{"formula": "Rh2Mo3O12", "sg": "R-3", "xc": "r2SCAN+U", "cell volume per atom [Å³ per atom]": 17}
{"formula": "BaZr12Al2Ge", "sg": "Cmcm", "xc": "r²SCAN", "cell volume per atom [Å³ per atom]": 23}
{"formula": "Ba2LaCeTi2N6", "sg": "P21", "xc": "r²SCAN", "cell volume per atom [Å³ per atom]": 18}
{"formula": "Zn24S23", "sg": "Cm", "xc": "r²SCAN", "cell volume per atom [Å³ per atom]": 20}
{"formula": "Ag3VSe4", "sg": "No. 215", "xc": "r2SCAN+rVV10", "cell volume per atom [Å³ per atom]": 28}
{"formula": "Si2ON2", "sg": "No. 166", "xc": "rev-vdW-DF2", "cell volume per atom [Å³ per atom]": 11, "observed": "Si2ON2 (Cmc21): volume 11.82 Å³/atom (diffraction)"}
{"formula": "Aurivillius-phase CaBi4Ti4O15", "sg": "No. 36", "xc": "r²SCAN", "cell volume per atom [Å³ per atom]": 13}
{"formula": "B3C26N3", "sg": "No. 160", "xc": "r2SCAN+D4", "cell volume per atom [Å³ per atom]": 9}
{"formula": "Ba3V2O7", "sg": "I4/mmm", "xc": "r2SCAN+U", "cell volume per atom [Å³ per atom]": 14}
{"formula": "NaY7C4", "sg": "P-6m2", "xc": "r²SCAN", "cell volume per atom [Å³ per atom]": 24}
{"formula": "B-site ordered inverse spinel NiFe2O4", "sg": "No. 91", "xc": "r²SCAN", "cell volume per atom [Å³ per atom]": 10}
{"formula": "NiHfO4", "sg": "No. 13", "xc": "r²SCAN", "cell volume per atom [Å³ per atom]": 10}
{"formula": "In2Zr6As3S6", "sg": "P63/m", "xc": "r²SCAN", "cell volume per atom [Å³ per atom]": 23}
{"formula": "Ti9Ta7N24", "sg": "No. 148", "xc": "r²SCAN", "cell volume per atom [Å³ per atom]": 11}
{"formula": "LaY2In3O9", "sg": "No. 185", "xc": "r²SCAN", "cell volume per atom [Å³ per atom]": 15}
{"formula": "MgPdTeO6", "sg": "P312", "xc": "r²SCAN", "cell volume per atom [Å³ per atom]": 11}